Calculated properties

Crystal	Space group	System	Functional	Remark	Result	experiment
InSiTe3	P-31m	(0001)-plane biaxial strain: +0.8%	r²SCAN+D3(BJ)	-	E_strain 1.294 meV atom⁻¹; average in-plane normal stress (+ tensile, − compressive) 0.804 GPa	-
Mg2Si	Fm-3m	(111)-plane biaxial strain: +2%	N12	without LO-TO splitting	ω_max(Γ) 312 cm-1	unstrained Mg2Si (Fm-3m): highest zone-centre phonon = 267 cm⁻¹ (at 300 K)